Computed values

Q: What does SOGGA give for cubic magnesium fluorozirconate?
A: The volume is 15.8 Å³/atom.

Q: What does PBEsol give for Ca3S2Se [P-3m1]?
A: The volume is 23.4 Å³/atom.

Task: estimate the HSE06 result for CaC2-type strontium acetylide.
Answer: volume 19.1 Å³/atom
In experiments on SrC2 (I4/mmm), the volume is 19.09 Å³/atom (diffraction).

Task: estimate the LDA result for niobium(II) oxide (NbO) [Pm-3m].
Answer: volume 12.1 Å³/atom
When it is measured, the volume is 12.44 Å³/atom (diffraction).

Q: What does LDA give for SnGe4Se4Te [R3m]?
A: The volume is 23.2 Å³/atom.

Q: What does r2SCAN give for InGa4Al3Sb8 [R3m]?
A: The volume is 29.8 Å³/atom.

Task: estimate the r2SCAN result for MgRh5 [R32] (biaxially strained by -1.2% in the (0001) plane).
Answer: volume 13.8 Å³/atom

Task: estimate the MACE-MPA-0 (machine-learned potential) result for Sc4S [R-3m] (at a pressure of 0.5 GPa).
Answer: volume 22.4 Å³/atom

Task: estimate the PBEsol result for TiPdPtAu [I-4m2].
Answer: volume 15.2 Å³/atom

Q: What does LDA give for Rb4SeTe [R-3m] (biaxially strained by -3.6% in the (11-20) plane)?
A: The volume is 41.6 Å³/atom.

Task: estimate the HSEsol result for zirconium dialuminide (ZrAl2) [P6/mmm] ([1-100] axis strained uniaxially by -4.5%).
Answer: volume 17.4 Å³/atom

Q: What does PBEsol give for LaScPt2Zn [I-4m2]?
A: The volume is 20.3 Å³/atom.

Task: estimate the LDA result for MgCd3S2Se2 [R3m] (biaxially strained by -2% in the (0001) plane).
Answer: volume 19.8 Å³/atom

Task: estimate the LDA result for disilver carbonate (Ag2CO3) [P21/m] (at a pressure of 4 GPa).
Answer: volume 11.0 Å³/atom
Measurements on Ag2CO3 (P21/m) at ambient pressure find a volume of 12.57 Å³/atom (diffraction).

Q: What does HISS+SOC give for CsNaHgF6 [P312]?
A: The volume is 21.2 Å³/atom.

Task: estimate the GFN1-xTB (tight binding) result for In5P4As [Imm2].
Answer: volume 26.9 Å³/atom

Q: What does r2SCAN give for Mn3Ag3O4 [R-3m] (remark: not the ground state)?
A: The volume is 16.5 Å³/atom.

Q: What does r2SCAN give for α-vanadia [Pmmn]?
A: The volume is 12.7 Å³/atom.
In the lab, it shows a volume of 12.80 Å³/atom (292 K, diffraction).

Task: estimate the PBEsol result for Hg3Zn2Te5 [I-4m2] ([001] axis strained uniaxially by +1.2%).
Answer: volume 31.8 Å³/atom

Task: estimate the r2SCAN result for Ba2IrCu [R3m].
Answer: volume 35.4 Å³/atom

Task: estimate the SevenNet-0+D3(BJ) (machine-learned potential) result for WSTe [R3m] (-1% biaxial strain in the (0001) plane).
Answer: volume 19.9 Å³/atom

Q: What does MACE-MPA-0+D3(BJ) (machine-learned potential) give for CdZn4Se4Te [Imm2] (at a pressure of 2 GPa)?
A: The volume is 24.2 Å³/atom.

Q: What does r2SCAN+rVV10 give for Zr3AgZn2 [P4/mmm] (biaxially strained by +1.6% in the (001) plane)?
A: The volume is 18.9 Å³/atom.

Task: estimate the rSCAN result for MgZn2S3 [P3m1].
Answer: volume 20.5 Å³/atom